K2CaP2O7 (P21/c): calculated and measured properties

### Volume
| source | value | notes |
|---|---|---|
| experiment | 14.64 Å³/atom | 293 K, diffraction |
| r2SCAN | 14.62 Å³/atom | calculated |